Calculated properties

Ag2NiSn [Pmm2]; r2SCAN; N(E) within ~0.2 eV of EF 0.452 states/eV per atom
HfCu2Al [P4mm, No. 99]; PET-OMat-S (machine-learned potential); minimum optical phonon frequency ω_min at the Γ point (imaginary modes negative) 117.8 cm-1
GeSi3 [Cm], -3% biaxial strain in the (001) plane; GFN1-xTB (tight binding); atomic volume 21.6 Å³ per atom
Cd4SSe3 [P4/mmm, No. 123]; PBEsol; crystallographic density Dx 6.917 g/cc; mean distance to the closest neighbouring atom 2.740 Å; a 3.935 Å; unit-cell parameter c 11.14 Å; mean Cd-site bond distance (CN = 6) 2.784 Å
Cu2FeMo2O8 [P-1]; r2SCAN; largest on-site spin moment 3.630 μ_B
BaB6 [Pm-3m, No. 221]; PET-OMat-S (machine-learned potential); atomic volume 11.2 Å³ per atom; vs observed: volume 11.11 Å³/atom (diffraction)
K2NiF4-type Sr2RuO4, -2.4% biaxial strain in the (001) plane; revPBE; computed band gap 0.00 eV
cinnabar HgTe, +2.25% biaxial strain in the (0001) plane, other dimensions held; r2SCAN; E(ε) − E(0) 2.374 meV atom⁻¹; average in-plane stress (σxx + σyy)/2 (tensile > 0) 0.471 GPa
CSi7 [Amm2]; PBE; N(E) within ~0.2 eV of EF 0.085 states/eV per atom
Mg3ZnS4 [Pm-3m, No. 221], -2.25% biaxial strain in the (001) plane; PET-OMAD-S+D3(BJ) (machine-learned potential); atomic volume 15.9 Å³ per atom
GaN [P63/mmc]; rev-vdW-DF2; crystallographic density Dx 4.433 g/cc; mean distance to the closest neighbouring atom 1.851 Å; a 3.206 Å; mean Ga-site bond distance (CN = 3) 1.851 Å; vs observed: GaN (wurtzite, P63mc): density 6.1 g/cm³ (300 K)
ReSSe [P-6m2, No. 187]; PBE; N(E) within ~0.4 eV of EF 0.704 states/eV per atom